half-Heusler NbCoSn, under biaxial strain of +1.5% in the (001) plane, other dimensions fixed by DFT (PBEsol) (remark: doubtful) => average ε$_∞$ 24.53, mean long-wavelength refractive index 4.953
GaAlN$_2$ (P3m1, no. 156) by PBE+D2 => average ε$_∞$ 5.085, mean long-wavelength refractive index 2.255, extraordinary minus ordinary refractive index 0.035 [measured: Al0.5Ga0.5N (alloy, P63mc): electronic permittivity = 4.4 (film, in the basal plane, infrared ellipsometry)]
Janus SnSSe (P3m1), -1.2% biaxial strain in the (0001) plane by r2SCAN+D3(BJ) => average ε$_∞$ 8.656
Sr$_4$As$_2$O (I4/mmm, no. 139), -1.5% uniaxial strain parallel to [110] by DFT (PBEsol) (remark: doubtful) => average ε$_∞$ 8.656
Rb$_2$PtC$_2$ (P$\bar{3}$m1, no. 164) by DFT (PBE) (remark: doubtful) => average ε$_∞$ 7.740, mean long-wavelength refractive index 2.782
W$_3$S$_5$Se (Cm, no. 8), ε$_{biax}$ = +2% in the (001) plane by PBE+D3(BJ) (remark: doubtful) => average ε$_∞$ 12.38, mean long-wavelength refractive index 3.519
LiHS (Ama2, no. 40) by PW91 => average ε$_∞$ 3.187, mean long-wavelength refractive index 1.785
MgCdZnO3 (P3m1), +2% biaxial strain in the (11-20) plane, other dimensions held by DFT (PBEsol) (remark: doubtful) => average ε$_∞$ 5.277, mean long-wavelength refractive index 2.297
stishovite (SiO$_2$) (P4$_2$/mnm, no. 136) by DFT-LDA => average ε$_∞$ 3.500 [measured: SiO2 (amorphous): electronic permittivity = 2.13 (293 K, square of refractive index)]
polar orthorhombic ZrO$_2$ by PBEsol+D3(BJ) => average ε$_∞$ 5.526, mean long-wavelength refractive index 2.351 [measured: ZrO2 (cubic, Fm-3m): refractive index = 2.15 (single crystal, at 589 nm); ZrO2 (phase not stated): electronic permittivity = 4.8 (from refractive index squared)]
BN (F-43m), at 4.5 GPa by DFT-LDA => average ε$_∞$ 4.529 [measured: BN (F-43m) at ambient pressure: electronic permittivity = 4.46]
MgCdSeTe (P3m1, no. 156) by DFT (PBEsol) (remark: doubtful) => average ε$_∞$ 6.691, mean long-wavelength refractive index 2.587
KSr$_2$AsCl$_2$ (P$\bar{6}$m2, no. 187) by DFT (PBEsol) (remark: doubtful) => average ε$_∞$ 5.364, mean long-wavelength refractive index 2.316
NaLiS (P6$_3$/mmc, no. 194) by DFT (PBEsol) => average ε$_∞$ 4.091, mean long-wavelength refractive index 2.023, extraordinary minus ordinary refractive index 0.114
Al$_2$PBr (R3m, no. 160) by PBE+D3(BJ) (remark: doubtful) => average ε$_∞$ 9.202, mean long-wavelength refractive index 3.034
rock-salt RbBr by RPBE => average ε$_∞$ 2.298, mean long-wavelength refractive index 1.516, extraordinary minus ordinary refractive index 0.000 [measured: electronic permittivity = 2.411 (at 589 nm, at sodium D line, not extrapolated to infinite wavelength), refractive index = 1.5646 (rock-salt, at 486 nm)]
CuAlAsBr (I212121) by DFT (PBE) (remark: doubtful) => average ε$_∞$ 7.523, mean long-wavelength refractive index 2.743
α-LiAlO$_2$ by r2SCAN meta-GGA => average ε$_∞$ 2.918
MgCd$_2$SeTe$_2$ (Cm, no. 8), +3% uniaxial strain parallel to [010] by DFT (PBEsol) (remark: doubtful) => average ε$_∞$ 7.369, mean long-wavelength refractive index 2.715
Al₂GaInSc₈N₁₂ (P-1) by r2SCAN meta-GGA (remark: doubtful) => average ε$_∞$ 8.201, mean long-wavelength refractive index 2.864
defect chalcopyrite ZnIn$_2$Se$_4$, ε$_{biax}$ = +0.75% in the (001) plane by DFT (PBEsol) (remark: doubtful) => average ε$_∞$ 8.222, mean long-wavelength refractive index 2.867 [measured: ZnIn2Se4 (I-4): electronic permittivity = 6.84 (film, nanostructure, transmittance and reflectance)]
InGa$_2$P$_3$ (P3m1, no. 156), under biaxial strain of +1.5% in the (0001) plane, other dimensions fixed by DFT (PBEsol) (remark: doubtful) => average ε$_∞$ 11.62, mean long-wavelength refractive index 3.409
YGa$_2$N$_3$ (Cmcm, no. 63) by DFT (PBE) (remark: doubtful) => average ε$_∞$ 10.39, mean long-wavelength refractive index 3.223
GaP, ε$_{biax}$ = -1.2% in the (001) plane by DFT (PBE) => average ε$_∞$ 10.53, mean long-wavelength refractive index 3.244 [measured: unstrained GaP (F-43m): electronic permittivity = 9.075 (single crystal); unstrained GaP (zinc blende, F-43m): refractive index = 3.452 (at 545 nm)]
ScAl3O6 (P-3m1) by DFT-LDA => average ε$_∞$ 3.730
HfGeO$_4$ (P$\bar{4}$m2, no. 115), external pressure of 3 GPa by DFT (PBE) (remark: doubtful) => average ε$_∞$ 5.812, mean long-wavelength refractive index 2.411
tetragonal HfO$_2$, ε$_{biax}$ = -1% in the (001) plane by DFT (PBEsol) => average ε$_∞$ 4.981, mean long-wavelength refractive index 2.232, extraordinary minus ordinary refractive index -0.092 [measured: unstrained HfO2 (phase not stated): electronic permittivity = 4 (refractive index squared), refractive index = 1.95 (infrared)]
AgCl (Fm-3m), on the lattice of AgBr by DFT (PBE) => average ε$_∞$ 4.593, mean long-wavelength refractive index 2.143, extraordinary minus ordinary refractive index 0.000 [measured: unstrained AgCl (Fm-3m): electronic permittivity = 4 (square of refractive index), refractive index = 2 (infrared)]
InAlP$_2$ (P$\bar{4}$m2, no. 115), ε$_{biax}$ = -1.5% in the (001) plane by DFT (PBE) => average ε$_∞$ 9.249
YAgTe$_2$ (P$\bar{4}$2$_1$m, no. 113), +1% uniaxial strain parallel to [110] by DFT (PBEsol) (remark: doubtful) => average ε$_∞$ 12.10, mean long-wavelength refractive index 3.479
NaMgP (P6$_3$mc, no. 186), under biaxial strain of +2.25% in the (0001) plane, other dimensions fixed by DFT-LDA (remark: doubtful) => average ε$_∞$ 7.618, mean long-wavelength refractive index 2.760
SnO$_2$ (P4$_2$/nmc, no. 137) by DFT-LDA (remark: doubtful) => average ε$_∞$ 5.348, mean long-wavelength refractive index 2.312 [measured: SnO2 (rutile, P42/mnm): electronic permittivity = 4; SnO2 (tetragonal, P42/mnm): refractive index = 1.997 (293 K)]